Calculated properties

Within r²SCAN, MgGa6Al in P4/mmm (remark: doubtful: the k-mesh, or the interpolation on it, may be too coarse) is found to have a lattice constant a of 4.027 Å, a lattice constant c of 8.609 Å, a mean distance to the nearest neighbour of 2.847 Å, a shortest distance from Mg to its first shell of neighbours of 2.847 Å and a longest distance from Mg to its first shell of neighbours of 2.972 Å.
V2Mn3CoSi2 in R3m, no. 160 was studied in r²SCAN, where its lattice constant a equals 3.958 Å, its lattice constant c equals 19.38 Å, its density equals 7.232 g/cm³ and its mean distance to the nearest neighbour equals 2.397 Å.
Experimentally, FeSi (Pm-3m) has a = 2.77 Å (film, X-ray diffraction). Experimentally, FeSi (cubic, P213) has a density of 6.1 g/cm³ (298 K). Within r²SCAN, CsCl-type iron monosilicide is found to have a lattice constant a of 2.729 Å, a density of 6.859 g/cm³ and a mean distance to the nearest neighbour of 2.363 Å.
Experimentally, Hg2NBr (P63/mmc) has a = 6.65, c = 11.19 Å (diffraction). Within HSE, bromide of Millon's base in P63/mmc, no. 194 is found to have a lattice constant a of 6.672 Å, a lattice constant c of 11.30 Å, a density of 7.551 g/cm³ and a mean distance to the nearest neighbour of 2.390 Å.
Measurements on BeSiN2 (Pna21) find a = 4.977, b = 5.747, c = 4.674 Å (diffraction, on the paper's own axes) and a density of 3.24 g/cm³ (298 K, X-ray). Within HSE, orthorhombic beryllium silicon nitride is found to have a lattice constant a of 4.961 Å, a lattice constant b of 5.729 Å, a lattice constant c of 4.660 Å, a density of 3.266 g/cm³, a mean distance to the nearest neighbour of 1.739 Å and a shortest distance from Si to its first shell of neighbours of 1.731 Å.
Measurements on C6H10Br2HgN2S4 (P-1) find a = 7.623, b = 8.951, c = 10.914 Å (293 K, X-ray diffraction, on the paper's own axes). C6H10Br2HgN2S4 in P-1, no. 2 (at 3 GPa) was studied in HSE06+D3, where its lattice constant a equals 7.164 Å, its lattice constant b equals 8.586 Å, its lattice constant c equals 10.46 Å, its density equals 3.273 g/cm³, its mean distance to the nearest neighbour equals 1.339 Å and its shortest distance from H to its first shell of neighbours equals 1.022 Å.
CaCoOS in Cmc21, no. 36 was studied in r²SCAN, where its lattice constant a equals 3.745 Å, its lattice constant b equals 6.499 Å, its lattice constant c equals 10.96 Å, its density equals 3.663 g/cm³ and its mean distance to the nearest neighbour equals 2.074 Å.
Hf2Si3C2Ge3 in R3m, no. 160 was studied in r²SCAN, where its lattice constant a equals 3.442 Å, its lattice constant c equals 52.00 Å, its density equals 6.380 g/cm³ and its mean distance to the nearest neighbour equals 2.171 Å.
Within r²SCAN, La2BiTe in Cmme, no. 67 (+1.5% biaxial strain in the (001) plane) is found to have a lattice constant a of 9.451 Å, a lattice constant b of 13.36 Å, a lattice constant c of 9.191 Å, a density of 7.031 g/cm³, a mean distance to the nearest neighbour of 3.291 Å and a shortest distance from Te to its first shell of neighbours of 3.289 Å.
Within r²SCAN+rVV10, Nb2SnReSe8 in Cm, no. 8 (+0.75% uniaxial strain along [010]) is found to have a lattice constant a of 13.01 Å, a lattice constant b of 3.470 Å, a lattice constant c of 12.31 Å, a density of 6.800 g/cm³, a mean distance to the nearest neighbour of 2.578 Å and a shortest distance from Se to its first shell of neighbours of 2.504 Å.
In experiments on NiAl3 (ε, Pnma), the density is 3.95 g/cm³. Within r²SCAN, nickel trialuminide in Pmmm, no. 47 is found to have a lattice constant a of 2.783 Å, a lattice constant b of 3.628 Å, a lattice constant c of 5.445 Å, a density of 4.217 g/cm³, a mean distance to the nearest neighbour of 2.609 Å and a shortest distance from Ni to its first shell of neighbours of 2.619 Å.
TiCoPtAl in Pmma (-0.75% uniaxial strain along [010]) was studied in r²SCAN, where its lattice constant a equals 5.487 Å, its lattice constant b equals 3.651 Å, its lattice constant c equals 5.480 Å, its density equals 9.948 g/cm³, its mean distance to the nearest neighbour equals 2.550 Å and its shortest distance from Pt to its first shell of neighbours equals 2.584 Å.
Experiment gives C6H8N2O2 (P21/c) a = 3.997, b = 8.918, c = 8.925 Å (single crystal, 173 K, single-crystal X-ray diffraction, on the paper's own axes). C6H8N2O2 in P21/c, no. 14 (at 2 GPa) was studied in HSE06+D3, where its lattice constant a equals 3.782 Å, its lattice constant b equals 8.688 Å, its lattice constant c equals 8.671 Å, its density equals 1.664 g/cm³, its mean distance to the nearest neighbour equals 1.160 Å and its shortest distance from C to its first shell of neighbours equals 1.082 Å.
Measurements on N2 (solid) at ambient pressure find a density of 1.0265 g/cm³ (solid nitrogen). Within HSE06+D3, elemental nitrogen in R-3c, no. 167 (at 1 GPa) (remark: doubtful: the pseudopotential, basis or grid may have caused an error) is found to have a lattice constant a of 8.993 Å, a density of 1.292 g/cm³ and a change in volume of -14.40 %.
Within GGA-PBEsol, Fe6B3N2 in R-3m, no. 166 (at 6 GPa) is found to have a lattice constant a of 3.264 Å, a lattice constant c of 32.73 Å, a density of 6.525 g/cm³, a mean distance to the nearest neighbour of 1.835 Å and a mean distance from the B site to its first shell of neighbours of 1.974 Å.
Pb5SSe4 in C2/m was studied in HSE, where its lattice constant a equals 14.38 Å, its lattice constant b equals 4.332 Å, its lattice constant c equals 10.62 Å, its density equals 7.985 g/cm³, its mean distance to the nearest neighbour equals 3.040 Å and its β of the conventional cell equals 119.5 °.
When C4H10N2O4 (Pccn) is measured, a = 7.782, b = 8.642, c = 10.23 Å (293 K, diffraction, on the paper's own axes). C4H10N2O4 in Pccn, no. 56 (+2% biaxial strain in the (010) plane) was studied in r²SCAN+D3(BJ), where its lattice constant a equals 7.777 Å, its lattice constant b equals 8.409 Å, its lattice constant c equals 10.43 Å, its density equals 1.462 g/cm³, its mean distance to the nearest neighbour equals 1.120 Å and its shortest distance from O to its first shell of neighbours equals 1.247 Å.
V2WSi6 in C222, no. 21 (-2% uniaxial strain along [001]) was studied in r²SCAN, where its lattice constant a equals 4.600 Å, its lattice constant b equals 7.939 Å, its lattice constant c equals 6.240 Å, its density equals 6.620 g/cm³, its mean distance to the nearest neighbour equals 2.442 Å and its shortest distance from W to its first shell of neighbours equals 2.519 Å.
Within GGA-PBEsol, Mn5SeTe4 in I-4m2, no. 119 (spins ferromagnetic) is found to have a lattice constant a of 4.349 Å, a lattice constant c of 30.69 Å, a density of 4.943 g/cm³ and a mean distance to the nearest neighbour of 2.643 Å.
Ti3Se in Cmcm, no. 63 was studied in r²SCAN, where its lattice constant a equals 3.410 Å, its lattice constant b equals 9.534 Å, its lattice constant c equals 8.014 Å, its density equals 5.674 g/cm³ and its mean distance to the nearest neighbour equals 2.589 Å.
LaHI2 in P63/mmc, no. 194 was studied in rev-vdW-DF2, where its lattice constant a equals 4.203 Å, its lattice constant c equals 15.46 Å, its density equals 5.528 g/cm³ and its mean distance to the nearest neighbour equals 2.845 Å.
SnSi4Ge4C in Cm, no. 8 (+0.75% biaxial strain in the (100) plane) was studied in r²SCAN, where its lattice constant a equals 20.00 Å, its lattice constant b equals 3.831 Å, its lattice constant c equals 5.463 Å, its density equals 4.395 g/cm³, its mean distance to the nearest neighbour equals 2.248 Å and its shortest distance from Ge to its first shell of neighbours equals 2.372 Å.
AuTaS3 in Cmcm, no. 63 (at 12 GPa) was studied in r²SCAN, where its lattice constant a equals 3.268 Å, its lattice constant b equals 13.72 Å, its lattice constant c equals 7.529 Å, its density equals 9.332 g/cm³, its mean distance to the nearest neighbour equals 2.406 Å and its shortest distance from S to its first shell of neighbours equals 2.302 Å.
Within r²SCAN, Co4PtAl5 in P4/mmm is found to have a lattice constant a of 2.804 Å, a lattice constant c of 15.10 Å, a density of 7.912 g/cm³ and a mean distance to the nearest neighbour of 2.470 Å.